PET-OMAD-S+D3(BJ) (machine-learned potential) run on HfZr2S2Se4 [P3m1], under biaxial strain of -0.75% in the (0001) plane finished: lowest optical phonon at the zone centre (negative if imaginary) = 31.14 cm⁻¹
r2SCAN meta-GGA run on GaAl2BN4 [I-4], -1% biaxial strain in the (001) plane finished: volume = 9.3 Å³ per atom
HSE12 run on PtMn [Pm-3m], constrained to the NiMn lattice finished: calculated band gap = 0.00 eV [lab value: unstrained PtMn (P4/mmm): band gap = 0 eV (metallic, no gap)]
PET-OMat-S+D3(BJ) (machine-learned potential) run on MgTe [R-3m], +1% uniaxial strain along [11-20] (remark: without LO-TO splitting) finished: highest zone-center phonon frequency = 260 cm⁻¹
HSE06 hybrid DFT run on WPt2Ni [P4/mmm] finished: volume = 14.2 Å³ per atom
CHGNet 0.3.0 (machine-learned potential) run on ScMnAsO [P4/nmm], +1% biaxial strain in the (001) plane finished: energy relative to the unstrained cell = 1.402 meV/atom, mean in-plane stress, positive in tension = 1.367 GPa
HSE06 hybrid DFT run on Zr2Co2FeNi [C2/m], on the lattice of Zr2Co2NiPd finished: calculated band gap = 0.00 eV
AM05 run on CaF2 [P42/mnm] (remark: doubtful: it includes the strain energy of another functional's geometry) finished: energy relative to the fluorite structure = 44.32 meV/atom